Fe2SbTe in P-6m2, [0001] axis strained uniaxially by +1.6% by PBEsol -> cell length a 3.948 Å, cell parameter along the c axis 5.015 Å, mass density 8.857 g/cm3, average nearest-neighbour interatomic distance 2.551 Å, shortest center-to-vertex distance in the Sb coordination polyhedron 2.603 Å, distance from Sb to its farthest first-shell neighbor 2.603 Å
SrTiN2 in P4/nmm, at 20 GPa by PBEsol -> cell length a 3.732 Å, cell parameter along the c axis 7.257 Å, mass density 5.374 g/cm3, average nearest-neighbour interatomic distance 1.988 Å [lab value: SrTiN2 (P4/nmm) at ambient pressure: a = 3.882, c = 7.701 Å (powder, diffraction)]
WMo3Si8 in Immm, (010) biaxial strain, ε = +0.5% by r2SCAN -> cell length a 4.558 Å, cell parameter along the b axis 7.803 Å, cell parameter along the c axis 9.115 Å, mass density 7.135 g/cm3, average nearest-neighbour interatomic distance 2.584 Å, shortest center-to-vertex distance in the Si coordination polyhedron 2.567 Å
CoRu3Mo3 in R3m by PBEsol -> cell length a 2.699 Å, cell parameter along the c axis 46.02 Å, mass density 11.15 g/cm3, average nearest-neighbour interatomic distance 2.667 Å, shortest center-to-vertex distance in the Mo coordination polyhedron 2.625 Å, distance from Mo to its farthest first-shell neighbor 2.752 Å